Calculated properties

Calculations on ZrTaNb2N4 in R-3m, #166 (at 4 GPa) with vdW-DF-cx yield a near-Fermi-level density of states (DOS, window half-width ≈ 0.2 eV) of 0.387 states/eV per atom.
Calculations on ordered Li3OCl0.5Br0.5 in P4/mmm, #123 with HSE06@PBE yield a calculated minimum direct energy gap of 6.212 eV.
Calculations on Ga4Al2N5P in P3m1, #156 with DFT (LDA) yield an atomic volume of 12.1 Å³ per atom.
Calculations on Ta2Mo4CN5 in P3m1, #156 with PET-OMat-S (machine-learned potential) yield a bulk modulus K of 331 GPa.
With DFT (LDA), we obtain for MgCd2Zn3O6 in P3m1, #156 (remark: doubtful: the gap is so narrow that the bands may be inverted) an effective mass of electrons of 0.11 m_e.
With DFT-PBEsol, we obtain for a freestanding sheet of LiBiCl4 a calculated minimum direct energy gap of 3.058 eV.
Calculations on Pb2TiRuO6 in P4/mmm, #123 with DFT-PBE yield a theoretical density of 8.758 g cm⁻³, a mean distance to the closest neighbouring atom of 2.135 angstrom, a lattice parameter along the a axis of 5.657 angstrom, a length of lattice vector c of 3.906 angstrom and a ⟨d_NN⟩ (Pb site, 12-fold coordination) of 2.807 angstrom.
Calculations on Ti2NbN3 in I4/mmm, #139 (+2.4% biaxial strain in the (001) plane) with PET-MAD-S 1.6 (machine-learned potential) yield an energy difference ΔE with respect to the unstrained lattice of 20.64 meV/atom and a mean biaxial stress (tension positive) of 12.99 GPa.
With DFT (LDA), we obtain for ZrSnHf2Si2O12 in C2, #5 (-2% uniaxial strain along [010]) a calculated band gap E_g of 3.79 eV.
In experiments on unstrained MoTe2 (P63/mmc), the volume is 24.96 Å³/atom (diffraction). Calculations on 2H-molybdenum ditelluride (-1% biaxial strain in the (0001) plane) with rev-vdW-DF2 yield an atomic volume of 25.0 Å³ per atom.
When unstrained CdCl2 (R-3m) is measured, the band gap is 6.4 eV (single crystal, near-normal-incidence reflectance). Calculations on CdCl2 (cadmium chloride) in R-3m, #166 (+2% biaxial strain in the (0001) plane) with GW (G0W0 from PBE) yield a calculated minimum direct energy gap of 5.275 eV.
Experiment gives Sb2Te3 (R-3m) a formation enthalpy of -58.9 kJ/mol (at 298 K, by electromotive force measurements). Calculations on Sb2Te3 in Pnma with LAK (remark: doubtful: it includes the strain energy of another functional's geometry) yield an E_f of 0.04 eV atom⁻¹.
With DFT-r2SCAN, we obtain for Sr2Y2CP2 in P-6m2, #187 (remark: doubtful: it includes the strain energy of another functional's geometry) an E_f of -0.70 eV atom⁻¹.
With HSEsol, we obtain for TiSnS2Se2 in Pm, #6 a calculated band gap E_g of 0.00 eV.
Calculations on MnFePt6 in P4/mmm, #123 (+3% biaxial strain in the (001) plane) with DFT-PBE yield a lattice parameter along the a axis of 4.033 angstrom, a length of lattice vector c of 7.573 angstrom, a theoretical density of 17.27 g cm⁻³, a mean distance to the closest neighbouring atom of 2.757 angstrom, a smallest first-neighbour distance of platinum of 2.748 angstrom and a longest Pt–neighbour distance in the first coordination sphere of 2.852 angstrom.
Measurements on HgSO4 (Pmn21) find a volume of 12.65 Å³/atom (diffraction). Calculations on HgSO4 (mercuric sulfate) in F-43m, #216 with PBE+D3(BJ) yield an atomic volume of 25.9 Å³ per atom.
Calculations on AsBiSe2Te in R3m with r2SCAN+D3(BJ) yield an E_f of -0.16 eV atom⁻¹.
With PET-OMAD-S (machine-learned potential), we obtain for HfMo5CN5 in P3m1, #156 (-3% biaxial strain in the (11-20) plane) an energy difference ΔE with respect to the unstrained lattice of 36.06 meV/atom and a mean biaxial stress (tension positive) of -19.61 GPa.
Calculations on Ge3SSe2 in P-3m1, #164 with DFT-PBE yield an elastic stiffness coefficient c44 of 61.63 GPa, a Poisson's ratio (Voigt–Reuss–Hill average) of 0.202, a longitudinal wave velocity of the polycrystalline aggregate of 4.820 km/s, a transverse wave speed c_T in a polycrystalline solid of 2.944 km/s and a Debye temperature from elastic wave velocities of 346.6 K.
Calculations on hexagonal WSi2 in P6222 (-3.6% biaxial strain in the (0001) plane) with optB88-vdW yield an energy difference ΔE with respect to the unstrained lattice of 48.14 meV/atom and a mean biaxial stress (tension positive) of -16.85 GPa.
Measurements on unstrained TiO2 (anatase, I41/amd) find an electron mass of 1 m_e (single crystal). With DFT-PBEsol, we obtain for TiO2 in P3221 (-1.2% biaxial strain in the (11-20) plane) (remark: doubtful) an effective mass of electrons of 1.26 m_e.
With PET-OMat-S (machine-learned potential), we obtain for Fe2CoPd in P4/mmm, #123 (-3% biaxial strain in the (001) plane) (remark: without LO-TO splitting) a top zone-centre optical mode of 236 cm⁻¹.
Experimentally, unstrained WP2 (C2/m) has a volume of 14.60 Å³/atom (diffraction). With PET-OMat-S (machine-learned potential), we obtain for monoclinic tungsten diphosphide (+0.8% uniaxial strain along [010]) an atomic volume of 15.0 Å³ per atom.
Calculations on CsO3Br in R3m, #160 with DFT-r2SCAN yield a harmonic average of the effective mass of holes over crystal directions of 2.158 m_e.
Calculations on ZnPbS2 in P4mm (at 4 GPa) with DFT (LDA) (remark: doubtful) yield a near-Fermi-level density of states (DOS, window half-width ≈ 0.2 eV) of 0.155 states/eV per atom.
Experimentally, unstrained W0.5Mo0.5S2 (alloy, P63/mmc) has a band gap of 1.4 eV (photoluminescence at ambient conditions). Calculations on ordered W0.5Mo0.5S2 in Pm, #6 (+2.25% biaxial strain in the (001) plane) with HSE06@PBE yield a calculated band gap E_g of 1.10 eV.
With DFT-r2SCAN, we obtain for ordered PbHf0.5Zr0.5O3 in P4/mmm, #123 (remark: doubtful) a harmonic average of the effective mass of holes over crystal directions of 0.754 m_e.
Calculations on Hf2ZrTaO8 in Amm2, #38 (-1.5% uniaxial strain along [010]) with DFT-PBEsol yield a longest Zr–neighbour distance in the first coordination sphere of 2.363 angstrom and a mean lateral strain ε_lat of 0.548 %.
Calculations on ZrPt3Si4 in Pm (+3% biaxial strain in the (001) plane) with DFT-PBEsol yield a lattice parameter along the a axis of 5.858 angstrom, a b lattice parameter of 3.733 angstrom, a length of lattice vector c of 5.930 angstrom, a theoretical density of 10.10 g cm⁻³, a mean distance to the closest neighbouring atom of 2.467 angstrom and a smallest first-neighbour distance of platinum of 2.399 angstrom.
Calculations on a freestanding sheet of TiSn2S6 with WC (remark: doubtful: it includes the strain energy of another functional's geometry) yield an E_f of -0.67 eV atom⁻¹.
Calculations on a freestanding sheet of ZrSnS4 (+0.8% uniaxial strain in its plane, at right angles to a shortest lattice vector) with DFT (LDA) yield an ionization energy of 6.75 eV.
Calculations on HfNb3O8 in Pmmm, #47 with MACE-MPA-0 (machine-learned potential) yield a shear modulus (VRH average) of 71.64 GPa, a VRH Young's modulus of 193.7 GPa, a Poisson's ratio (Voigt–Reuss–Hill average) of 0.352, a longitudinal wave velocity of the polycrystalline aggregate of 6.933 km/s, a transverse wave speed c_T in a polycrystalline solid of 3.316 km/s and a Debye temperature from elastic wave velocities of 479.3 K.